First-principles data

PbSi$_5$C$_6$ (P3m1) | DFT-PBE (remark: doubtful: the gap is so narrow that the bands may be inverted) | electron effective mass 0.41 m_e
MoO$_3$, 2D form, +0.5% equibiaxial in-plane strain | DFT-PBE | electron affinity 6.53 eV
InSc$_4$N$_5$ (I4/m) | r2SCAN+D3(BJ)-ATM | static dielectric constant 39.5
YErFeSe4 (Cmc21) | DFT-PBE | lattice constant a 3.960 Å | lattice constant b 12.61 Å | lattice constant c 13.30 Å
TiMoAl (F-43m) | LAK | volume 19.6 Å³/atom
MoSb2 (Pnnm), +0.8% biaxial strain in the (001) plane | PET-OMat-S (machine-learned potential) | energy relative to the unstrained cell 1.545 meV/atom | mean in-plane stress, positive in tension 1.241 GPa
Y2ZrO5 (Pnma), +3% uniaxial strain along [001] | DFT-PBEsol | electron effective mass 0.57 m_e
Cu2HgSnS4 (I-42m) | DFT-PBEsol | formation energy -0.33 eV/atom
Zn$_2$InGa$_3$O$_8$ (R-3m) | DFT (LDA) (remark: doubtful) | hole mass (harmonic mean over directions) 1.820 m_e
Mo$_2$Al$_3$ (I4/mmm) | DFT-PBE | density 5.846 g/cm³ | mean distance to the nearest neighbour 2.655 Å | lattice constant a 3.343 Å | lattice constant c 13.87 Å | mean distance from the Mo site to its 14 nearest neighbours 2.907 Å
Li$_3$Hg (Fm-3m) | MACE-MPA-0 (machine-learned potential) | volume 17.7 Å³/atom [measured: volume = 17.65 Å³/atom (diffraction)]
CdHgBr4, sheet | HSE06@PBE | theoretical smallest direct gap 3.258 eV
TiTaCo6 (P4/mmm) | DFT-PBEsol | density of states within about 0.2 eV of the Fermi level 1.143 states/eV per atom | spin polarisation near the Fermi level -60.05 % | largest spin moment on one atom 1.015 μB
SrNaInHg (P4/nmm) | DFT-PBEsol | volume 28.2 Å³/atom
Lu2GaAlO6 (R3) | PBE+D3 | volume 10.9 Å³/atom
Al$_3$P$_2$As (P3m1) | DFT-r2SCAN | elastic constant C13 42.68 GPa | elastic constant C33 170.8 GPa | elastic constant C44 43.49 GPa
CoFe (Amm2), -1% uniaxial strain parallel to [001] | EAM (force field) | volume 11.3 Å³/atom [measured: unstrained CoFe (Pm-3m): volume = 11.66 Å³/atom (diffraction)]
Cd$_2$HgZnTe$_4$ (P3m1), P3m1-ordered, unlike-pair fraction 10% | DFT-r2SCAN | formation energy -0.45 eV/atom
Al4TeSeS2 (No. 156) | SevenNet-l3i5+D3(BJ) (machine-learned potential) (remark: without LO-TO splitting) | highest zone-center phonon 525 cm-1
Ti$_7$Nb (Im-3m) | PET-MAD-S 1.6 (machine-learned potential) | formation energy 0.12 eV/atom
zinc-blende ZnSe (F-43m), (001) in-plane biaxial strain of -3% | DFT-r2SCAN | theoretical band gap 1.92 eV [measured: unstrained ZnSe (cubic, F-43m): band gap = 2.67 eV (300 K)]
Pt2CdZn (P4/mmm) | DFT (LDA) | volume 14.8 Å³/atom [measured: volume = 15.22 Å³/atom (diffraction)]
InGa$_4$P$_5$ (R3m) | DFT (LDA) | formation energy -0.35 eV/atom
Pb$_2$ZrTiO$_6$ (P4mm) | DFT-r2SCAN | volume 13.7 Å³/atom
Al3NiN (Pm-3m) | RPBE | density of states within about 0.2 eV of the Fermi level 0.271 states/eV per atom
V2Nb3CN4 (Immm) | PET-OMAD-S (machine-learned potential) | formation energy -1.06 eV/atom
α-quartz SiO$_2$ (P3$_1$21), (0001) in-plane biaxial strain of -0.5% | non-SCC DFTB (tight binding) | energy relative to the unstrained cell 0.146 meV/atom | mean in-plane stress, positive in tension -0.388 GPa
Mg2SiO4 (Fd-3m), -3% biaxial strain in the (001) plane | DFT-PBEsol | energy relative to the unstrained cell 21.33 meV/atom | mean in-plane stress, positive in tension -12.41 GPa
MgCaCl$_2$Br$_2$ (Cm) | DFT (LDA) | hole mass (harmonic mean over directions) 0.916 m_e
IrCo (R-3m) | DFT-PBEsol | volume 12.4 Å³/atom
Nb4AsP3 (C2) | DFT-PBEsol | density of states within about 0.4 eV of the Fermi level 0.279 states/eV per atom
BaPbSi$_2$O$_6$ (Amm2) | PBE0@PBE | theoretical smallest direct gap 5.367 eV